DFT results

* HfZrN2 in C2/m, no. 12: DFT (PBE) bulk modulus B0 256 GPa
* TiWTe8 in P422, (100) surface, 12.9 Å film: DFT (PBEsol) E_surf 0.2 J/m^2
* (11-20)-oriented AlInO3 surface in R3c, no. 161, 10.3 Å film: HSE06@PBE theoretical band gap 3.4 eV
* (110)-oriented cubic strontium chloride surface, 12.2 Å film: HSE06@PBE theoretical lowest direct band-gap energy E_dir 5.799 eV [lab value: bulk SrCl2 (Fm-3m): band gap = 7.5 eV (Cl K and L2)]
* CsCdBr3 in P63/mmc, Sb substituting for Cd, 1 in 6: DFT (PBEsol) (remark: doubtful: the moment doesn't fit the electron count, so bands are partly filled on this k-mesh) total magnetization of the cell 0.824 μB, maximum atom-resolved spin moment 0.247 μB
* (010)-oriented CdPbO2 surface in P21/m, no. 11, 4.0 Å film: DFT (PBEsol) mean NN distance 2.033 Å, film thickness (nucleus to nucleus) 2.283 Å, shortest interatomic distance 1.991 Å
* lead(II) bromide in P63mc, no. 186, neutral Br-on-Pb antisite, 24-atom cell, Br-rich: rev-vdW-DF2 defect formation energy 0.7 eV
* (11-20)-oriented Sn4C3Ge surface in P3m1, no. 156, 9.4 Å film: DFT (PBE) mean NN distance 2.234 Å, film thickness (nucleus to nucleus) 9.428 Å, shortest interatomic distance 2.061 Å
* TaAl, (110)-oriented film, about 12 Å thick ({100} on the underlying cubic axes): DFT (PBE) electronic density of states near the Fermi level (within about 0.2 eV) 0.547 states/eV per atom
* LiPd in P-6m2, (11-20) surface, 5.5 Å film: LDA (VWN) (remark: doubtful: it includes the strain energy of another functional's geometry) E_surf 1.6 J/m^2
* lithium hydroxide in P4/nmm, no. 129, isolated sheet, 1 layer: HSE06+D4 theoretical lowest direct band-gap energy E_dir 5.452 eV
* Cd3ZnS2Se2 in Cm: DFT (PBEsol) theoretical band gap 0.9 eV
* Ge2SSe in P21/m, no. 11, isolated sheet, 2 layers: rev-vdW-DF2 theoretical band gap 1.2 eV [lab value: bulk Ge2SSe (alloy, Pnma): band gap = 1.28 eV (optical absorption)]
* zinc-blende GaN in F-43m: DFT (PBE) volume 12 Å3/atom [lab value: GaN (P63mc): volume = 11.52 Å³/atom (diffraction)]
* WNbS2Se2 in P3m1, no. 156, Sb-on-S substitution (next to 3 W), 1 in 8: PBE+D3(BJ) unit cell dimension a 3.305 Å, c-axis lattice parameter 12.31 Å, average of the 3 shortest interatomic distances from the doping site 2.778 Å, relative change in volume per atom 0.774 %
* Ga6Se3Te2S, isolated sheet: PBE+D4 (remark: doubtful) EA 3.8 eV
* indium monotelluride, isolated sheet: HSE06 hybrid DFT EA 3.4 eV
* Ti2SiGe in P-6m2, no. 187: DFT (PBE) (remark: doubtful) electronic density of states near the Fermi level (within about 0.2 eV) 0.468 states/eV per atom
* graphite (carbon) in P63/mmc, no. 194, isolated sheet, 1 layer: DFT-LDA (remark: doubtful) WF 4.5 eV [lab value: C (graphene monolayer, P63/mmc): work function = 4.65 eV (monolayer, ultraviolet photoemission spectroscopy)]
* titanium dioxide in P6422, no. 181, F-on-O substitution, 16.7% F: r2SCAN meta-GGA (remark: doubtful) unit cell dimension a 5.759 Å, c-axis lattice parameter 6.230 Å, relative change in volume per atom 0.773 %
* ZrSn2GeO8 in I-4, no. 82: DFT (PBE) hole eff. mass (directional harmonic avg.) 3.156 m₀, maximum zone-centre phonon frequency ω_max of the modelled cell 703.5 cm^-1
* CaCd3Si in P4/nmm, no. 129: rSCAN electronic density of states near the Fermi level (within about 0.4 eV) 0.346 states/eV per atom
* BST50 in I4mm, no. 107: PBEsol+U (remark: doubtful) volume 12 Å3/atom
* (11-20)-oriented TaNbC surface in P3m1, no. 156, 7.8 Å film: DFT (PBE) WF 3.5 eV